DFT results

cubic Ca6GeO8 [Fm-3m], neutral O vacancy (V_{O}) (5-fold site), 30-atom host supercell by SOGGA11 => computed widest gap near the Fermi level 2.486 eV, computed gap between filled and empty levels 2.486 eV
orthorhombic GeO4Sn [Pmmm] by HLE16 => computed widest gap near the Fermi level 1.148 eV, computed gap between filled and empty levels 1.148 eV
Ta2O5 [Cmmm] by HISS => computed widest gap near the Fermi level 4.460 eV, computed gap between filled and empty levels 4.460 eV; vs experimental value: Ta2O5 (phase not stated): band gap = 4.0 eV
monoclinic AsH4NaO5 [P21/m] by LDA => computed widest gap near the Fermi level 3.949 eV, computed gap between filled and empty levels 3.949 eV
In2Ga2As3Sb [Pmm2], Hg substituting for Ga (next to 4 As), 1 in 8 by HSE06 => computed widest gap near the Fermi level 0.307 eV, computed gap between filled and empty levels 0.000 eV
NaBa4B3N6 [Im-3m], neutral N interstitial, 28-atom cell by GW (G₀W₀@r2SCAN) (remark: doubtful) => computed widest gap near the Fermi level 2.356 eV
trigonal CsO8S2V [P-3], neutral O vacancy (Vac_{O}) (2-fold site), 36-atom host supercell by HISS (remark: doubtful) => computed widest gap near the Fermi level 4.131 eV
CsGdMnSe3 [Cmcm] by HSE06 (remark: not the ground state) => computed widest gap near the Fermi level 2.107 eV, computed gap between filled and empty levels 2.107 eV, largest spin moment on one atom 6.894 μB
monoclinic Mn3Ni2O8 [C2/m], Fe on the Ni site (Fe_{Ni}), substituted fraction x = 1/8 by HISS (remark: doubtful) => computed widest gap near the Fermi level 2.332 eV
tetragonal F6HoNaRb2 [I4/m], Y on the Ho site (Y_{Ho}), substituted fraction x = 1/4 by HSE06 => computed widest gap near the Fermi level 7.645 eV, computed gap between filled and empty levels 7.645 eV, net spin moment of the cell 12 μB, largest spin moment on one atom 3.928 μB
orthorhombic Cs3FH2 [Immm] by PBEsol => computed widest gap near the Fermi level 2.616 eV, computed gap between filled and empty levels 2.616 eV
orthorhombic Ag2GeMgS4 [Pmn21], Pb on the Ag site (Pb_{Ag}), 12.5% Pb-doped by HSE06 => computed widest gap near the Fermi level 1.684 eV, computed gap between filled and empty levels 0.000 eV
chalcopyrite copper indium telluride by r2SCAN+rVV10 => computed widest gap near the Fermi level 0.466 eV, computed gap between filled and empty levels 0.466 eV; vs experimental value: band gap = 0.96 eV (chalcopyrite, 300 K)
tetragonal GaGeNaO4 [I-4], N on the O site (N_{O}), substituted fraction x = 1/20 by r2SCAN => computed widest gap near the Fermi level 2.132 eV, computed gap between filled and empty levels 2.132 eV
tetragonal AlN4ScY2 [I-4] by SCAN => computed widest gap near the Fermi level 2.554 eV, computed gap between filled and empty levels 2.554 eV
monoclinic Al3N2O6Sc3 [C2/m], neutral Sc vacancy (V_{Sc}) (6-fold site), 28-atom host supercell by GW (G₀W₀@r2SCAN) => computed widest gap near the Fermi level 1.638 eV, computed gap between filled and empty levels 1.495 eV
NaBa3NbO6 [R-3c] by HSE06 => computed widest gap near the Fermi level 4.654 eV, computed gap between filled and empty levels 4.654 eV
In3Al2NP4 [Cm] by r2SCANh => computed widest gap near the Fermi level 0.929 eV, computed gap between filled and empty levels 0.929 eV
NaH2I [P21/m] by HSE06+D3(BJ) => computed widest gap near the Fermi level 5.555 eV, computed gap between filled and empty levels 5.555 eV
Na4TiO4 [P-1] by evGW@r2SCAN => computed widest gap near the Fermi level 6.135 eV, computed gap between filled and empty levels 6.135 eV
orthorhombic Al3NP2 [Imm2] by r2SCAN+D3(BJ) => computed widest gap near the Fermi level 0.648 eV, computed gap between filled and empty levels 0.648 eV
titanium dioxide-II, Ag on the Ti site (Ag_{Ti}), 25% Ag-doped by DD-r2SCANH => computed widest gap near the Fermi level 1.719 eV, computed gap between filled and empty levels 0.825 eV, net spin moment of the cell 1 μB, largest spin moment on one atom 0.365 μB; vs experimental value: TiO2 (Pbcn): band gap = 3.18 eV (powder, nanostructure, valence-loss EELS and UV-VIS diffuse reflectance)
monoclinic Al2NbO8Ta [Cm], neutral Al vacancy (V_{Al}) (site 1 of 2), 36-atom host supercell by LDA => computed widest gap near the Fermi level 3.153 eV, computed gap between filled and empty levels 0.081 eV
monoclinic O6Sr2TiZr [C2/m], neutral Zr vacancy (V_{Zr}), 40-atom host supercell by OFR2 (remark: doubtful: the moment doesn't fit the electron count, so bands are partly filled on this k-mesh) => computed widest gap near the Fermi level 2.298 eV, computed gap between filled and empty levels 0.000 eV
cubic FeRuSnZr [F-43m] by HISS => computed widest gap near the Fermi level 1.795 eV, computed gap between filled and empty levels 1.795 eV
rhombohedral C4Ge3Si7 [R3], neutral C vacancy (V_{C}) (site 2 of 2), 42-atom host supercell by GFN1-xTB (tight binding) => computed widest gap near the Fermi level 0.355 eV, computed gap between filled and empty levels 0.000 eV
monoclinic CdMg2Se3 [Cc] by PBE0-1/3 => computed widest gap near the Fermi level 4.106 eV, computed gap between filled and empty levels 4.106 eV
Zn6Se5Te [Cm], P substituting for Se (site 3 of 5), 1 in 15 by HSE06 => computed widest gap near the Fermi level 1.817 eV, computed gap between filled and empty levels 0.000 eV
monoclinic CuPt2S4 [P2/m], Ag on the Cu site (Ag_{Cu}), 16.7% Ag-doped by HSE06 => computed widest gap near the Fermi level 0.953 eV, computed gap between filled and empty levels 0.953 eV
In3Al2P3Sb2 [Cm], neutral Sb-on-Al antisite (next to 4 P), 30-atom cell by B1WC => computed widest gap near the Fermi level 0.395 eV, computed gap between filled and empty levels 0.395 eV
kesterite CZTSe [I-4], Cr on the Sn site (Cr_{Sn}), 12.5% Cr-doped by HSE06 (remark: doubtful: the k-mesh, or the interpolation on it, may be too coarse) => computed widest gap near the Fermi level 0.875 eV, computed gap between filled and empty levels 0.875 eV; vs experimental value: undoped Cu2ZnSnSe4 (kesterite, I-4): band gap = 1.05 eV (direct, at zone centre, diffuse reflectance and transmission)
tetragonal Cu6Se8SnW [I-4m2] by B1WC => computed widest gap near the Fermi level 0.944 eV, computed gap between filled and empty levels 0.944 eV